Computed values

- cubic Ag$_{4}$InSn intermetallic [F$\bar{4}$3m, No. 216]: r²SCAN volume 20.2 Å³/atom
- monoclinic vanadium iron arsenide V$_{3}$FeAs$_{4}$ [Pm, No. 6]: r²SCAN volume 15.9 Å³/atom
- cubic lanthanum gallium nitride La$_{12}$Ga$_{3}$N$_{4}$ [Im$\bar{3}$m, No. 229]: r²SCAN+rVV10 volume 27.2 Å³/atom
- orthorhombic YGeTe$_{4}$ [Cmc2$_{1}$, No. 36]: r²SCAN+rVV10 volume 31.8 Å³/atom
- monoclinic sodium thallium indium bromide NaTl$_{2}$InBr$_{4}$ [P2/m, No. 10]: r²SCAN+rVV10 volume 33.3 Å³/atom
- triclinic C$_{3}$H$_{6}$Cl$_{9}$N$_{7}$OP$_{6}$ [P$\bar{1}$, No. 2]: r²SCAN+rVV10 volume 16.4 Å³/atom; vs expt.: volume = 16.89 Å³/atom (120 K, diffraction)
- BaTaP [P4/nmm]: r²SCAN+rVV10 volume 28.5 Å³/atom
- YbMnSb2 [P4/nmm]: r²SCAN volume 24.8 Å³/atom
- rhombohedral bismuth cadmium platinum oxide Bi$_{2}$CdPtO$_{6}$ [R3, No. 146]: r²SCAN volume 13.9 Å³/atom
- rhombohedral manganese zinc nitride Mn$_{2}$ZnN [R3m, No. 160]: r²SCAN volume 12.0 Å³/atom
- Zr4Co3Rh [Pm]: r²SCAN volume 16.7 Å³/atom
- HfCu8In3 [R3m]: r²SCAN volume 14.5 Å³/atom